{"compound": "inverse spinel NiAl2O4", "space_group": "Imma, No. 74", "method": "PBEsol+U", "remark": "without LO-TO splitting", "ω_max(Γ) [cm-1]": 755, "lab value": "NiAl2O4 (alloy, Fd-3m): highest zone-centre phonon = 748 cm⁻¹ (nanostructure, Raman)"}
{"compound": "Ag2GaAlSe4", "space_group": "I-4", "method": "r2SCAN+rVV10", "remark": "without LO-TO splitting", "ω_max(Γ) [cm-1]": 355}
{"compound": "Cs2Te5", "space_group": "Cmcm", "method": "r2SCAN+rVV10", "remark": "without LO-TO splitting", "ω_max(Γ) [cm-1]": 171}
{"compound": "SnGe4Te4Se", "space_group": "R3m", "method": "r2SCAN+rVV10", "remark": "without LO-TO splitting", "ω_max(Γ) [cm-1]": 184}
{"compound": "Ba10(PO4)6S", "space_group": "P-3", "method": "r2SCAN", "remark": "without LO-TO splitting", "ω_max(Γ) [cm-1]": 1079}
{"compound": "Ge1 Hg1 Li2 Se4", "space_group": "I-42m, No. 121", "method": "r2SCAN+rVV10", "remark": "without LO-TO splitting", "ω_max(Γ) [cm-1]": 373}
{"compound": "Eu2 H10 Mg3", "space_group": "C2/m, No. 12", "method": "r2SCAN", "remark": "has imaginary modes; without LO-TO splitting", "ω_max(Γ) [cm-1]": 1592}
{"compound": "Ag2P2O7", "space_group": "C2/c", "method": "r2SCAN", "remark": "without LO-TO splitting", "ω_max(Γ) [cm-1]": 1137}
{"compound": "C18H10Ca2CuO14", "space_group": "P-1", "method": "r2SCAN+rVV10", "remark": "without LO-TO splitting", "ω_max(Γ) [cm-1]": 3746}
{"compound": "PrFeGe3", "space_group": "I4mm", "method": "r2SCAN", "remark": "without LO-TO splitting", "ω_max(Γ) [cm-1]": 297}
{"compound": "Al1 Cu1 Hf1 S4", "space_group": "Imma, No. 74", "method": "r2SCAN", "remark": "without LO-TO splitting", "ω_max(Γ) [cm-1]": 398}
{"compound": "NiFeO(PO4)", "space_group": "Pnma", "method": "r2SCAN+U", "remark": "without LO-TO splitting", "ω_max(Γ) [cm-1]": 1123}